alpha-AgI3O8: calculated and measured properties

Volume: calculated: r2SCAN 16.36 Å³/atom | lab: 16.11 Å³/atom (293 K, diffraction)